Simulation summary

crystal	space group	functional	heat of formation [eV per atom]	measured
bismuth tellurium bromide (BiTeBr)	P3m1	DFT (PBE)	-0.51	formation enthalpy = -127.2 kJ/mol, or -0.4394 eV/atom (298 K, from decomposition vapour pressure data)
fluorite-type cobaltous fluoride	-	r2SCAN+rVV10	-2.24	CoF2 (tetragonal, P42/mnm): formation enthalpy = -666 kJ/mol
magnesium chromate(VI) (MgCrO<sub>4</sub>)	F-43m	DFT (PBE)	-2.13	MgCrO4 (phase not stated): formation enthalpy = -318.3 kcal/mol
Ti2AgZn	I4/mmm	r2SCAN meta-GGA	-0.08	-
K<sub>2</sub>CuCl<sub>2</sub>F<sub>2</sub>	Cmce	r2SCAN+rVV10	-2.17	-
Li<sub>6</sub>CdSe<sub>4</sub>	P-42m	HSEsol	-1.23	-
LiOH·3H<sub>2</sub>O	P1	r2SCAN+D4	-1.18	-
RbHoSe<sub>2</sub>	R-3m	DFT (PBE)	-1.74	-
BaZnPF	P4/nmm	r2SCAN meta-GGA	-2.11	-
lithium cyanide (LiCN)	R3m	r2SCAN meta-GGA	-0.28	LiCN (Pnma): formation enthalpy = -121 kJ/mol
AuPb<sub>3</sub>	I-42m	r2SCAN meta-GGA	-0.07	formation enthalpy = -6.41 kJ/mol (at 298 K, by solution calorimetry in liquid lead)
Hf6CoBi2	P-62m	r2SCAN meta-GGA	-0.27	-
NbSbO<sub>4</sub>	Cc	r2SCAN meta-GGA	-2.30	-
ordered Cs<sub>0.5</sub>Rb<sub>1.5</sub>S	P-4m2	r2SCAN meta-GGA	-1.21	-
Sr<sub>3</sub>As<sub>4</sub>	Fdd2	r2SCAN+rVV10	-1.16	-
VOClF	Cc	r2SCAN+U	-2.20	-